First-principles data

DFT-r2SCAN predicts that Co4Fe3Ge in P4/mmm has a volumetric mass density of 8.56 g/cm^3, a decomposition energy ΔEd (compound minus competing phases) of 5 meV/atom, an E_coh per atom of 4.79 eV atom⁻¹ and an electronic density of states at the Fermi level N(EF) of 0.24 per eV per atom. DFT-r2SCAN predicts that GaBe2Ti2 in Cmmm has a bulk elastic modulus of 131 GPa. r2SCAN, from the Fermi surface predicts that Bi2O5B in Cmc2_1 has a ⟨ωp⟩ of 2.18 eV. DFT-PBEsol predicts that a (100)-oriented PdAsSe surface in P2_13 has a WF of 4.91 eV. DFT-r2SCAN gives Y4CaGe3O13 in P6_3 a volumetric mass density of 4.98 g/cm^3, a decomposition energy ΔEd (compound minus competing phases) of 24 meV/atom and an E_coh per atom of 6.21 eV atom⁻¹. DFT-r2SCAN gives Ag2ZnSnTe4 in I-4 a lattice thermal conductivity along the a axis at 300 K from the Boltzmann transport equation with r2SCAN of 1.70 W m-1 K-1, a κph(300 K) parallel to b from the Peierls–Boltzmann equation at the r²SCAN level of 1.70 W m-1 K-1, a lattice contribution to the c-axis thermal conductivity at 300 K from Boltzmann transport theory at the r2SCAN level of 1.66 W m-1 K-1, a Λ50 at 300 K (phonon BTE, r2SCAN) of 109.8 nm, a lattice contribution to the thermal conductivity at 300 K (directional average, single isotope per element, r2SCAN + BTE) of 1.69 W m-1 K-1 and a r2SCAN four-phonon scattering fraction for heat-carrying modes at 300 K of 26.1 %. DFT-r2SCAN predicts that a (011)-oriented GaNi2Dy6 surface in Immm (no spin) has a surface energy per unit area of 1.18 J m⁻². DFT-r2SCAN predicts that Zn3CdTe4 in I-42m has a bulk elastic modulus of 47 GPa. DFT-HSE06 gives γ-MoBi2O6 a theoretical band gap Eg of 3.21 eV. In the lab, it shows a band gap of 2.56 eV (orthorhombic Aurivillius, powder, UV-vis diffuse reflectance). DFT-r2SCAN predicts that a (112)-oriented RhTiSi surface in Pnma has a surface energy per unit area of 2.12 J m⁻². DFT-HSE06 predicts that InSI in P2_1/c has an ε_inf of 3.90, a lowest optical phonon frequency at Γ of 22 1/cm and a max. Gamma-point phonon frequency (incl. LO/TO splitting) of 338 1/cm. DFT-r2SCAN predicts that V3B2 in P4/mbm has a heat of formation of -0.80 eV atom⁻¹. When it is measured, the formation enthalpy is -72.6 kcal/mol (298 K). Boltzmann equation in r2SCAN+U gives Ni5Na4O10 in P-1 (remark: without scattering by spins) a κL,max/κL,min (r2SCAN+U, 300 K) of 2.3, a lattice thermal conductivity κl along the lowest-conductivity direction, calculated with r²SCAN+U at 300 K of 4.67 W m-1 K-1 and an orientation-averaged phonon thermal conductivity at T = 300 K from r²SCAN+U Boltzmann transport calculations of 8.37 W m-1 K-1. r2SCAN+U, from the elastic constants predicts that Cr2O(PO4) in Pnma has a longitudinal sound velocity vl (polycrystalline average) of 8.00 km/s, a shear-wave speed in the polycrystal of 4.37 km/s and a Debye temperature θD calculated from elastic constants of 649 K. Boltzmann equation in r2SCAN predicts that GaGd3O6 in Cmc2_1 (remark: without scattering by spins) has a max/min LTC anisotropy at 300 K (DFT-r2SCAN + BTE) of 1.52, a smallest principal value of the lattice thermal conductivity tensor at 300 K calculated with the r²SCAN functional of 4.05 W m-1 K-1 and an average κL at 300 K (BTE, r2SCAN) of 5.01 W m-1 K-1. In the lab, it shows a thermal conductivity of 3.2 W/(m K) (polycrystal, 98% dense, 295 K, laser flash). DFT-r2SCAN gives FeCu2PbSe4 in I-42m a max. atomic moment of 3.43 Bohr magnetons, a Js of 0.00 T, an abs((N_↑ − N_↓)/(N_↑ + N_↓)) at EF of 0.00 % and an energy advantage of parallel spin alignment over the best alternative arrangement of -21 meV per magnetic atom. rev-vdW-DF2 predicts that BiSbTe3 in R3m has a cell volume per atom of 33.8 Å³/atom. Meep, on r2SCAN predicts that HgZr2 in I4/mmm has a contrast of the reticle's dense line/space pattern of 93.6 % and a mask's best-focus shift between two pitches of 10.3 nm. DFT-r2SCAN predicts that Zn3BeS4 in R3m has an ε_inf of 5.30, a lowest optical phonon frequency at Γ of 61 1/cm, a max. Gamma-point phonon frequency (incl. LO/TO splitting) of 621 1/cm and an average frequency ω_avg of the polar lattice vibrations of 273 1/cm. Meep, on r2SCAN predicts that Y2La2As3S in Cmmm has a WGP ER (λ = 193 nm) of 25.5 dB and a pass-axis transmittance of the wire grid at 193 nm of 29 %. r2SCAN+U predicts that ZnAlCrO4 in Imma has a volumetric mass density of 5.01 g/cm^3 and a decomposition energy ΔEd (compound minus competing phases) of 2 meV/atom. DFT-r2SCAN predicts that Ba4Ag3In in Pmm2 has a volumetric mass density of 5.45 g/cm^3, a decomposition energy ΔEd (compound minus competing phases) of 28 meV/atom, an E_coh per atom of 2.71 eV atom⁻¹ and an electronic density of states at the Fermi level N(EF) of 0.62 per eV per atom. DFT-r2SCAN gives Au3Rb3Sb2 in R-3m a modulus of rigidity of 8 GPa and a modulus of elasticity of 21 GPa. Boltzmann equation in r2SCAN+U predicts that glaserite-type Na3FeP2O8 has a relative contribution of phonon coherences to the lattice thermal conductivity at 300 K (BTE, r2SCAN+U) of 36.13 % and a r2SCAN+U BTE mode-averaged phonon linewidth normalized by frequency at 300 K of 4.21 %. DFT-PBEsol predicts that Fe2CrMgB4 in Pmmm has a volumetric mass density of 5.40 g/cm^3, a decomposition energy ΔEd (compound minus competing phases) of 33 meV/atom and an electronic density of states at the Fermi level N(EF) of 0.39 per eV per atom. DFT-r2SCAN gives AgRbO2 in Cmcm (temperature: 300, carriers: electrons, doping: 19) an n-type power factor anisotropy at 300 K (AMSET, best-axis peak over worst-axis value at the same doping) of 14.2, a peak n-type ZT at 300 K with an assumed lattice thermal conductivity of 0.20, an electron deformation potential of 1.7 eV, an ion-clamped dielectric constant passed to AMSET of 3.8, a relative permittivity εr (static, AMSET input) of 6.4 and an effective POP energy of 24 meV. r2SCAN+U predicts that NiV2O4(SO3)2 in P-1 has a modulus of rigidity of 49 GPa and a modulus of elasticity of 122 GPa. DFT-r2SCAN predicts that GaInSe3 in P6_1 has a lattice thermal conductivity along the a axis at 300 K from the Boltzmann transport equation with r2SCAN of 1.73 W m-1 K-1, a κph(300 K) parallel to b from the Peierls–Boltzmann equation at the r²SCAN level of 1.73 W m-1 K-1, a lattice contribution to the c-axis thermal conductivity at 300 K from Boltzmann transport theory at the r2SCAN level of 2.12 W m-1 K-1, a Λ50 at 300 K (phonon BTE, r2SCAN) of 77.1 nm, a lattice contribution to the thermal conductivity at 300 K (directional average, single isotope per element, r2SCAN + BTE) of 1.88 W m-1 K-1 and a fractional four-phonon contribution to the inverse lifetime of heat-carrying phonons at 300 K from Boltzmann transport theory at the r2SCAN level of 7.0 %. PBEsol, quasi-harmonic to first order predicts that SnHf3O8 in P1 has a c-axis coefficient of thermal expansion αc at 300 K calculated with PBEsol of 8.9 10⁻⁶/K. Experimentally, SnHf3O8 (alloy, Pbcn) has a linear thermal expansion coefficient of 4 10⁻⁶/K (303 to 1073 K, approximate mean over 30 to 800 degC). r2SCAN+rVV10 predicts that the (001) surface of NbMo5 in Cmmm has a surface energy per unit area of 3.28 J m⁻². MPB, on r2SCAN with the gap of HSE06 gives SnGeO3 in R-3 a lower wavelength bound of a waveguide's anomalous-dispersion regime of 814 nm. rev-vdW-DF2 predicts that CuAsTe in Pnma has a heat of formation of -0.01 eV atom⁻¹.